Calculated properties

CuAlSe2 (P3m1) by HSE06 hybrid DFT -> calculated direct band gap 0.156 eV [experiment: CuAlSe2 (I-42d): band gap = 2.67 eV (295 K)]
CdSe (R3m) by r2SCAN+D4 -> calculated direct band gap 1.070 eV [experiment: CdSe (P63mc): band gap = 1.7 eV (300 K)]
ilmenite-type MgGeO3, uniaxial strain ∥ [0001]: +1% by PBEsol+D3(BJ) -> calculated direct band gap 4.034 eV [experiment: unstrained MgGeO3 (Pbca): optical gap = 5.68 eV (polycrystal, 295 K, diffuse reflectance)]
open-framework Si (Si24) (Cmcm), strained +1.12% in shear between [010] and [001] by RS-DDH -> calculated direct band gap 1.015 eV [experiment: unstrained Si (Cmcm): smallest direct gap = 1.51 eV (single crystal, optical absorption)]
CsIF2 (P63/mmc) by HSE06 hybrid DFT -> calculated direct band gap 3.884 eV
PbCl4 (I-42m) by SCAN+rVV10 -> calculated direct band gap 1.902 eV
B3 AlSb, under biaxial strain of -1.5% in the (110) plane by DD-PBE0 -> calculated direct band gap 2.080 eV [experiment: unstrained AlSb (zincblende, F-43m): smallest direct gap = 2.32 eV (77 K, optical)]
GaNbO4 (I-4), uniaxial strain ∥ [110]: -1% by GW (G0W0@HSE06) -> calculated direct band gap 7.558 eV
BiCuO2 (P63/mmc) by HSE06 hybrid DFT -> calculated direct band gap 2.688 eV
H2Sn2SOI2 (Cm) by HSE06 hybrid DFT -> calculated direct band gap 2.587 eV
KTl2TaO4 (Cm), under biaxial strain of -0.5% in the (001) plane by DD-RSH-CAM -> calculated direct band gap 4.974 eV
NaSrZnBi (F-43m) by DFT (PBEsol) -> calculated direct band gap 0.204 eV
BiSbO4 (I41/a) by HISS -> calculated direct band gap 4.715 eV, directional harmonic mean hole mass ⟨1/m_h*⟩⁻¹ 1.391 m₀
GaAl2P3 (P3m1), uniaxial strain ∥ [0001]: -2.4% by AM05 -> calculated direct band gap 1.789 eV
SnSSe (I212121) by HSE06 hybrid DFT -> calculated direct band gap 2.702 eV
KTaF6 (R-3), with the lattice vectors of TlTaF6 by HSE06 hybrid DFT -> calculated direct band gap 8.656 eV